Simulation summary

monoclinic Ca1 Fe1 In3 O4 (space group Cm) by r²SCAN -> maximum local magnetic moment 2.91 μ_B, abs((N_↑ − N_↓)/(N_↑ + N_↓)) at EF 21 %
monoclinic Co4 Fe8 O30 P3 V3 (space group C2) by r2SCAN+U -> maximum local magnetic moment 3.95 μ_B, saturation magnetisation μ_0M_s 0.00 T, energy advantage of parallel spin alignment over the best alternative arrangement -72 meV per magnetic atom
VTlH (space group P21/m) by r²SCAN -> maximum local magnetic moment 1.42 μ_B, saturation magnetisation μ_0M_s 0.00 T, abs((N_↑ − N_↓)/(N_↑ + N_↓)) at EF 0.00 %
cubic Ba3 Fe4 O9 (space group Im-3) by r2SCAN+U -> maximum local magnetic moment 4.02 μ_B, saturation magnetisation μ_0M_s 0.10 T, energy advantage of parallel spin alignment over the best alternative arrangement -253 meV per magnetic atom
Na3RhO2 (space group Ibam) by r²SCAN (remark: the magnetic order is undecided) -> maximum local magnetic moment 0.80 μ_B, saturation magnetisation μ_0M_s 0.00 T, abs((N_↑ − N_↓)/(N_↑ + N_↓)) at EF 0.00 %, energy advantage of parallel spin alignment over the best alternative arrangement -2 meV per magnetic atom
Heusler Co₂TiSn by r²SCAN -> maximum local magnetic moment 1.25 μ_B, saturation magnetisation μ_0M_s 0.42 T, abs((N_↑ − N_↓)/(N_↑ + N_↓)) at EF 100 %, energy advantage of parallel spin alignment over the best alternative arrangement 122.4 meV per magnetic atom; vs measured: ordered moment 1.03 μB (for Co, Moment per Co), saturation moment per atom 0.4925 μB (L2_1 Heusler, 5 K, SQUID magnetometry)
Ba4BiFe5O13 (space group P63mc) by r²SCAN -> maximum local magnetic moment 3.79 μ_B, saturation magnetisation μ_0M_s 0.00 T, energy advantage of parallel spin alignment over the best alternative arrangement -393 meV per magnetic atom
orthorhombic Be1 Ni1 Ti2 (space group Pmmn) by r²SCAN -> maximum local magnetic moment 0.36 μ_B, saturation magnetisation μ_0M_s 0.27 T, abs((N_↑ − N_↓)/(N_↑ + N_↓)) at EF 55 %, energy advantage of parallel spin alignment over the best alternative arrangement 7 meV per magnetic atom
TiV2O6 (space group P42/mnm) by r2SCAN+U -> maximum local magnetic moment 0.83 μ_B, saturation magnetisation μ_0M_s 0.26 T, energy advantage of parallel spin alignment over the best alternative arrangement 5 meV per magnetic atom
orthorhombic Fe1 Si1 W1 (space group Pnma) by r²SCAN -> maximum local magnetic moment 2.08 μ_B, saturation magnetisation μ_0M_s 0.00 T, abs((N_↑ − N_↓)/(N_↑ + N_↓)) at EF 0.00 %, energy advantage of parallel spin alignment over the best alternative arrangement -45 meV per magnetic atom
trigonal Al1 Co2 Ge2 Mn1 (space group P-3m1) by r²SCAN -> maximum local magnetic moment 3.51 μ_B, saturation magnetisation μ_0M_s 0.69 T, abs((N_↑ − N_↓)/(N_↑ + N_↓)) at EF 21 %, energy advantage of parallel spin alignment over the best alternative arrangement 21 meV per magnetic atom
hexagonal Bi1 V3 Zr2 (space group P6₃/mmc) by r²SCAN (remark: the magnetic order is undecided) -> maximum local magnetic moment 1.42 μ_B, saturation magnetisation μ_0M_s 0.04 T, abs((N_↑ − N_↓)/(N_↑ + N_↓)) at EF 6 %, energy advantage of parallel spin alignment over the best alternative arrangement -51 meV per magnetic atom
DyMn2Si2 (space group I4/mmm) by r²SCAN (remark: 4f moments left out) -> maximum local magnetic moment 2.36 μ_B, saturation magnetisation μ_0M_s 0.00 T, abs((N_↑ − N_↓)/(N_↑ + N_↓)) at EF 0.00 %, energy advantage of parallel spin alignment over the best alternative arrangement -30 meV per magnetic atom; vs measured: saturation moment per atom 1.31 μB (ThCr2Si2 type, powder, 4.2 K, at 20 kOe, Faraday method)
Ca4TiO5 (space group R-3m) by r2SCAN+U -> maximum local magnetic moment 1.30 μ_B, saturation magnetisation μ_0M_s 0.00 T
orthorhombic Bi1 La1 Si1 V3 (space group Amm2) by r²SCAN (remark: the magnetic order is undecided) -> maximum local magnetic moment 2.09 μ_B, saturation magnetisation μ_0M_s 0.05 T, abs((N_↑ − N_↓)/(N_↑ + N_↓)) at EF 0.00 %, energy advantage of parallel spin alignment over the best alternative arrangement 1 meV per magnetic atom
orthorhombic Cu3 Gd1 O3 (space group Pnna) by r²SCAN -> maximum local magnetic moment 6.85 μ_B, saturation magnetisation μ_0M_s 0.00 T, energy advantage of parallel spin alignment over the best alternative arrangement -4 meV per magnetic atom
triclinic Ba1 C2 W1 (space group P1) by r2SCAN+rVV10 (remark: the magnetic order is undecided) -> maximum local magnetic moment 0.11 μ_B, saturation magnetisation μ_0M_s 0.00 T, abs((N_↑ − N_↓)/(N_↑ + N_↓)) at EF 1 %
tetragonal Mn2 Sb2 Ta1 V1 (space group P-4m2) by r²SCAN -> maximum local magnetic moment 2.65 μ_B, saturation magnetisation μ_0M_s 0.21 T, abs((N_↑ − N_↓)/(N_↑ + N_↓)) at EF 100 %
hexagonal Cd3 Cr8 Ni1 S16 (space group P6₃mc) by r²SCAN (remark: the magnetic order is undecided) -> maximum local magnetic moment 2.80 μ_B
Ca9La3Ni3Ti5TaN18 (space group Fmm2) by r²SCAN (remark: the magnetic order is undecided) -> maximum local magnetic moment 0.58 μ_B, saturation magnetisation μ_0M_s 0.00 T, abs((N_↑ − N_↓)/(N_↑ + N_↓)) at EF 0.00 %, energy advantage of parallel spin alignment over the best alternative arrangement -2 meV per magnetic atom
Lu2RuO6 (space group P-1) by r²SCAN -> maximum local magnetic moment 0.79 μ_B, saturation magnetisation μ_0M_s 0.00 T, energy advantage of parallel spin alignment over the best alternative arrangement -102 meV per magnetic atom
orthorhombic Cr1 Cu3 W2 (space group Pma2) by r²SCAN -> maximum local magnetic moment 2.99 μ_B, saturation magnetisation μ_0M_s 0.00 T, abs((N_↑ − N_↓)/(N_↑ + N_↓)) at EF 0.00 %
triclinic Mn2 O5 W1 (space group P-1) by r2SCAN+U (remark: the magnetic order is undecided) -> maximum local magnetic moment 4.25 μ_B, saturation magnetisation μ_0M_s 0.00 T, energy advantage of parallel spin alignment over the best alternative arrangement -19 meV per magnetic atom
monoclinic Ni1 O4 Se2 Ta2 (space group Pm) by r2SCAN+rVV10 -> maximum local magnetic moment 0.98 μ_B, saturation magnetisation μ_0M_s 0.01 T, abs((N_↑ − N_↓)/(N_↑ + N_↓)) at EF 14 %